DFT results

[DFT-HSE06] Fe7Co (space group I4/mmm), (100) surface, 9.9 Å film (remark: doubtful): spin polarization near EF = -56.39 %
[DFT-PBEsol] Rh2Ni5Al7 (space group P2/m): density of electronic states g(E) within roughly 0.4 eV on either side of the Fermi level = 0.441 states/eV per atom
[rev-vdW-DF2] Na2CN2 (disodium cyanamide) (space group No. 12), (100) face, film thickness 7.1 Å: VBM depth below vacuum = 3.99 eV
[r2SCAN+D3(BJ)] Mg2VI6 (space group No. 12), free-standing 2D crystal, 1L: directionally averaged hole effective mass (harmonic mean) = 3.773 mₑ, largest atomic spin magnetic moment = 2.797 μ_B
[MS1] Na2CdSnS4 (space group No. 82), Li at the Na position (Li(Na)) (site 2 of 2), 1 out of 8 (remark: doubtful: it includes the strain energy of another functional's geometry): ΔE_sub = 0.03 eV
[DFT-HSE06] Ta4MoVC6 (space group C2/m), (110) surface, 8.8 Å film: electron work function = 3.70 eV
[DFT-HSE06] Ni2CuSn (space group No. 47): theoretical energy gap = 0.00 eV
[PET-MAD-S 1.6+D3(BJ) (machine-learned potential)] AgAlTeSe (space group No. 24): volume per atom = 27.0 Å^3/atom
[LAK] Mn2Co2Ni5 (space group No. 12): density of electronic states g(E) within roughly 0.4 eV on either side of the Fermi level = 0.633 states/eV per atom, spin polarization near EF = -59.99 %, largest atomic spin magnetic moment = 3.671 μ_B
[AM05] WNi3 (space group Pm-3n), Pt substituting for Ni, 16.7% Pt: density of electronic states g(E) within roughly 0.4 eV on either side of the Fermi level = 0.420 states/eV per atom
[rVV10] Ta2CSb2 (space group R-3m), sheet, 3 layers: density of electronic states g(E) within roughly 0.2 eV on either side of the Fermi level = 0.436 states/eV per atom
[DFT-HSE06] CaAgSb (space group No. 62): volume per atom = 25.2 Å^3/atom [experimental value: volume = 24.75 Å³/atom (diffraction)]